{"compound": "AuCu9In2", "space_group": "P3m1", "method": "SevenNet-l3i5 (machine-learned potential)", "bulk modulus B0 [GPa]": 107}
{"compound": "Al4Se3S", "space_group": "P3m1", "method": "MACE-MPA-0+D3(BJ) (machine-learned potential)", "bulk modulus B0 [GPa]": 40}
{"compound": "antiperovskite Sr3SnO", "space_group": "Pm-3m", "method": "DFT-PBEsol", "bulk modulus B0 [GPa]": 49}
{"compound": "LiYS2", "space_group": "R-3m", "method": "DFT-PBEsol", "bulk modulus B0 [GPa]": 53}
{"compound": "elpasolite ScNaCs2Cl6", "method": "DFT-PBEsol", "bulk modulus B0 [GPa]": 23}
{"compound": "Ge5C3", "space_group": "P3m1", "method": "GFN1-xTB (tight binding)", "bulk modulus B0 [GPa]": 72}
{"compound": "Hf2S3Se", "space_group": "P3m1", "method": "PBE+D3(BJ)", "bulk modulus B0 [GPa]": 38}
{"compound": "CoNi7Al8", "space_group": "Pmmm", "method": "MACE-MPA-0 (machine-learned potential)", "bulk modulus B0 [GPa]": 173}
{"compound": "BAlAsBi", "space_group": "R3m", "method": "DFT-PBEsol", "bulk modulus B0 [GPa]": 73}
{"compound": "B1 CsCl", "observed": "CsCl (Pm-3m): bulk modulus = 17.4 GPa (shock wave)", "method": "r2SCAN+D3(BJ)", "bulk modulus B0 [GPa]": 16}
{"compound": "WSSe", "space_group": "P-3m1", "method": "MACE-MPA-0+D3(BJ) (machine-learned potential)", "bulk modulus B0 [GPa]": 64}
{"compound": "NiPt2CoSi4", "space_group": "Pm", "method": "MACE-MPA-0 (machine-learned potential)", "bulk modulus B0 [GPa]": 182}
{"compound": "Sn2GeSi7", "space_group": "Imm2", "method": "PET-MAD-S 1.6 (machine-learned potential)", "bulk modulus B0 [GPa]": 73}
{"compound": "SnMgO3", "space_group": "R32", "system": "in the CdSnO3 lattice", "method": "DFT-PBEsol", "bulk modulus B0 [GPa]": 81}
{"compound": "FeSi-type RuSi", "method": "MACE-MPA-0 (machine-learned potential)", "bulk modulus B0 [GPa]": 195}
{"compound": "ZrAl2SrO6", "space_group": "P4/mmm", "method": "SevenNet-l3i5 (machine-learned potential)", "bulk modulus B0 [GPa]": 188}
{"compound": "Co2CuAl2", "space_group": "R3m", "method": "EAM (force field)", "bulk modulus B0 [GPa]": 85}
{"compound": "AlGa3InSb5", "space_group": "Imm2", "method": "DFT-PBE", "bulk modulus B0 [GPa]": 44}
{"compound": "PbGeO3", "space_group": "R3c", "observed": "PbGeO3 (Pm-3m): bulk modulus = 196 GPa (powder, Birch-Murnaghan fit to diamond-anvil-cell P-V data)", "method": "SevenNet-l3i5 (machine-learned potential)", "bulk modulus B0 [GPa]": 133}
{"compound": "Sn2Ni8ZrBa", "space_group": "Cmmm", "method": "MACE-MPA-0 (machine-learned potential)", "bulk modulus B0 [GPa]": 120}
{"compound": "GaInScN3", "space_group": "P-3m1", "method": "DFT-PBE", "bulk modulus B0 [GPa]": 185}
{"compound": "AlGaAs2", "space_group": "P3m1", "system": "in the GaAlP2 lattice", "method": "DFT-PBEsol", "bulk modulus B0 [GPa]": 115}
{"compound": "delta-WN", "space_group": "P-6m2", "observed": "bulk modulus = 342 GPa (powder, hydrostatic volume compression)", "method": "AM05", "bulk modulus B0 [GPa]": 414}
{"compound": "HfSiO4", "space_group": "Cmmm", "method": "SevenNet-l3i5 (machine-learned potential)", "bulk modulus B0 [GPa]": 242}